SnSi5C6 (P3m1, #156) by B3LYP => theoretical largest E_g near the Fermi energy 2.253 eV, theoretical E_gap (HOMO-LUMO) 2.253 eV
YScTa2O8 (P2), Zr substituting for Sc, 1 in 4 by HSE06 => theoretical largest E_g near the Fermi energy 5.522 eV, theoretical E_gap (HOMO-LUMO) 0.000 eV, total magnetic moment per cell 1 μ_B, maximum site-projected spin moment 0.075 μ_B
Cd3S2Se (P3m1, #156), Ga on the Cd site (next to 3 S and 1 Se), with 8.33% gallium by WC => theoretical largest E_g near the Fermi energy 0.437 eV, theoretical E_gap (HOMO-LUMO) 0.000 eV
WMo3Se8 (P-6m2, #187), Nb on the Mo site (site 1 of 2), on 1 of 9 sublattice sites by PBE0 => theoretical largest E_g near the Fermi energy 1.009 eV, theoretical E_gap (HOMO-LUMO) 0.000 eV
GaAl5N6 (Cm) by PBE0@PBE => theoretical largest E_g near the Fermi energy 5.558 eV, theoretical E_gap (HOMO-LUMO) 5.558 eV
AlGaMgO4 (R3m, #160) by r²SCAN => theoretical largest E_g near the Fermi energy 3.393 eV, theoretical E_gap (HOMO-LUMO) 3.393 eV
LaTi2TaO8 (I-4m2) by r²SCAN => theoretical largest E_g near the Fermi energy 2.921 eV, theoretical E_gap (HOMO-LUMO) 2.921 eV
theta-Al2O3 (C2/m, #12), neutral O vacancy (site 3 of 3), supercell of 30 atoms by vdW-DF2 => theoretical largest E_g near the Fermi energy 3.871 eV, theoretical E_gap (HOMO-LUMO) 3.871 eV [experiment: undoped Al2O3 (θ, C2/m): band gap 7.4 eV]
Mg2Zn3O5 (R3m), F substituting for O (site 4 of 5), 1 in 15 by PW91 => theoretical largest E_g near the Fermi energy 1.195 eV, theoretical E_gap (HOMO-LUMO) 0.000 eV [experiment: Zn0.6Mg0.4O (alloy, wurtzite, P63mc): optical gap 4.35 eV (film, 298 K, approximate, excitonic absorption edge, barrier layers, optical transmittance)]
rhombohedral Al4C3, neutral Al vacancy (site 1 of 2), supercell of 28 atoms by revPBE => theoretical largest E_g near the Fermi energy 0.476 eV, theoretical E_gap (HOMO-LUMO) 0.000 eV [experiment: undoped Al4C3 (R-3m): band gap 2.3 eV (single crystal, optical absorption)]
WSeTe, two-dimensional structure by HSE06 => theoretical largest E_g near the Fermi energy 1.788 eV, theoretical E_gap (HOMO-LUMO) 1.788 eV
GaAl3O6 (R3, #146) by PBE0@PBE => theoretical largest E_g near the Fermi energy 7.726 eV, theoretical E_gap (HOMO-LUMO) 7.726 eV [experiment: GaAl3O6 (alloy, R-3c): band gap 7.88 eV (film, XPS energy-loss onset)]
Si3CO8 (C2, #5), neutral O vacancy (site 2 of 4), supercell of 24 atoms by PBE0@PBE => theoretical largest E_g near the Fermi energy 8.021 eV, theoretical E_gap (HOMO-LUMO) 8.021 eV
Cu2InAlO4 (R-3m, #166), neutral Al vacancy, supercell of 32 atoms by PBEsol => theoretical largest E_g near the Fermi energy 0.281 eV, theoretical E_gap (HOMO-LUMO) 0.000 eV
HfSn3S8 (R-3m, #166) by HSE06@PBE => theoretical largest E_g near the Fermi energy 1.590 eV, theoretical E_gap (HOMO-LUMO) 1.590 eV
SiO2 (P3121), neutral O vacancy, 27-atom cell by HSE06@PBE => theoretical largest E_g near the Fermi energy 7.110 eV, theoretical E_gap (HOMO-LUMO) 7.110 eV [experiment: undoped SiO2 (hexagonal, P3121): band gap 8.9 eV (direct)]
ScAgO2 (P63/mmc, #194), Mg on the Ag site, with 25% magnesium by TPSS => theoretical largest E_g near the Fermi energy 0.466 eV, theoretical E_gap (HOMO-LUMO) 0.000 eV [experiment: undoped ScAgO2 (R-3m): optical gap 3.8 eV (powder, diffuse reflectance)]
Ba3AlAs3 (Cmce, #64), neutral As vacancy (next to 2 Al), supercell of 28 atoms by HSE03 => theoretical largest E_g near the Fermi energy 0.831 eV, theoretical E_gap (HOMO-LUMO) 0.000 eV
CdInAlO4 (Cm), neutral Al-on-In antisite, under -1.6% of biaxial strain in the (11-20) plane (on the ordered crystal's own axes), 28-atom cell by LDA => theoretical largest E_g near the Fermi energy 0.970 eV, theoretical E_gap (HOMO-LUMO) 0.970 eV
MnCoF4 (Cmm2, #35), neutral Mn vacancy, supercell of 24 atoms by PBE+U (remark: doubtful: the moment doesn't fit the electron count, so bands are partly filled on this k-mesh) => theoretical largest E_g near the Fermi energy 1.037 eV, theoretical E_gap (HOMO-LUMO) 0.000 eV
Li2CoCl4 (Cmmm, #65) by r²SCAN (remark: doubtful) => theoretical largest E_g near the Fermi energy 1.311 eV
O3-NaCrO2 by r²SCAN (remark: not the ground state) => theoretical largest E_g near the Fermi energy 2.454 eV, theoretical E_gap (HOMO-LUMO) 2.454 eV
Zn4SnSiO8 (I-4) by HSE06@PBE => theoretical largest E_g near the Fermi energy 3.614 eV, theoretical E_gap (HOMO-LUMO) 3.614 eV
In2GaAl3N6 (P3m1, #156), Ge on the Al site (site 2 of 3), on 1 of 9 sublattice sites by r²SCAN (remark: doubtful: the cell isn't fully relaxed) => theoretical largest E_g near the Fermi energy 0.829 eV, theoretical E_gap (HOMO-LUMO) 0.000 eV
Mg2SiO4 (P-3m1) by r²SCAN => theoretical largest E_g near the Fermi energy 5.626 eV, theoretical E_gap (HOMO-LUMO) 5.626 eV [experiment: Mg2SiO4 (forsterite, Pnma): band gap 8.4 eV (single crystal)]
defect chalcopyrite ZnIn2Se4, ε_biaxial = +0.75%, strain plane (001) by HSE06@PBE => theoretical largest E_g near the Fermi energy 1.804 eV, theoretical E_gap (HOMO-LUMO) 1.804 eV [experiment: unstrained ZnIn2Se4 (defect chalcopyrite, I-4): band gap 1.82 eV (photoelectric)]
Al2NP (Cm, #8), neutral P vacancy, (10-10) biaxial strain ε = -2.25% (indexed on the ordered crystal's axes), 32 atoms per cell by LDA (remark: doubtful) => theoretical largest E_g near the Fermi energy 0.228 eV
LaYNb2O8 (C2, #5), Mo on the Nb site (site 2 of 2), on 1 of 4 sublattice sites by r2SCAN+rVV10 => theoretical largest E_g near the Fermi energy 2.453 eV, theoretical E_gap (HOMO-LUMO) 0.547 eV
WMoTe4 (P-6m2, #187), neutral Te vacancy (next to 3 Mo), supercell of 24 atoms by HSE06@PBE => theoretical largest E_g near the Fermi energy 0.627 eV, theoretical E_gap (HOMO-LUMO) 0.627 eV
SnSi4C5 (R3m, #160), As on the C site (site 4 of 5), on 1 of 15 sublattice sites by GFN1-xTB (tight binding) => theoretical largest E_g near the Fermi energy 1.558 eV, theoretical E_gap (HOMO-LUMO) 0.000 eV
B2 CsCl, neutral Cs vacancy, supercell of 32 atoms by PBE+D3(BJ) (remark: doubtful: the moment doesn't fit the electron count, so bands are partly filled on this k-mesh) => theoretical largest E_g near the Fermi energy 5.511 eV, theoretical E_gap (HOMO-LUMO) 0.000 eV [experiment: undoped CsCl (CsCl type, Pm-3m): band gap 8.3 eV (mostly low-temperature values)]
KLaTi2O6 (P4/mmm, #123) by PBE => theoretical largest E_g near the Fermi energy 1.782 eV, theoretical E_gap (HOMO-LUMO) 1.782 eV